Simulation summary

At the PBE level, trigonal Al₂BGa₃N₆ in P3m1, No. 156 shows a conduction-band effective mass of 0.26 m0.

At the r2SCAN level, an atomically thin sheet of I₂Mn (remark: not the ground state) shows a largest local magnetic moment (spin contribution) of 4.361 μ_B.

According to MACE-MPA-0 (machine-learned potential), trigonal AlLa₃O₆ in P3m1, No. 156 (remark: without LO-TO splitting) has a highest optical phonon frequency at Γ of 675 cm^-1.

According to PW91, trigonal C₂PtRb₂ in P-3m1, No. 164 (remark: doubtful) has a hole effective mass (harmonic mean over directions) of 0.488 m0.

According to r2SCAN, monoclinic AsGa₆P₅ in Cm, No. 8 has an atomic volume of 20.6 Å3/atom.

According to PET-OMat-S+D3(BJ) (machine-learned potential), orthorhombic Cu₂LiNaSe₂ in Immm, No. 71 (+2% equibiaxial strain in (001)) has an atomic volume of 24.0 Å3/atom.

According to PBE, monoclinic MoO₆W in P2₁/m, No. 11 (at a pressure of 4 GPa) has a theoretical smallest direct gap of 0.169 eV.

According to r2SCAN, tetragonal Al₂GaN₄Sc in P4/mmm, No. 123 has a K0 of 241 GPa.

At the PET-MAD-S 1.6 (machine-learned potential) level, orthorhombic HfO₈Ti₂Zr in C222, No. 21 shows an atomic volume of 12.8 Å3/atom.

According to r2SCAN, orthorhombic FeMnNiPt in Cmmm, No. 65 (at a pressure of 3 GPa) has a theoretical energy band gap of 0.00 eV.

At the LDA level, antifluorite Na₂Te shows a density of 3.197 g/cm^3, an average distance from each atom to its closest neighbor of 3.082 Å, a length of lattice vector a of 7.118 Å and a mean bond length between the Na site and its 4 nearest neighbours of 3.082 Å. Experimentally, it has a density of 2.9 g/cm³ and a = 7.3 Å (diffraction).

At the PBE level, monoclinic CdGe₃Mg₂O₆ in Cm, No. 8 (at a pressure of 6 GPa) shows a theoretical smallest direct gap of 1.052 eV.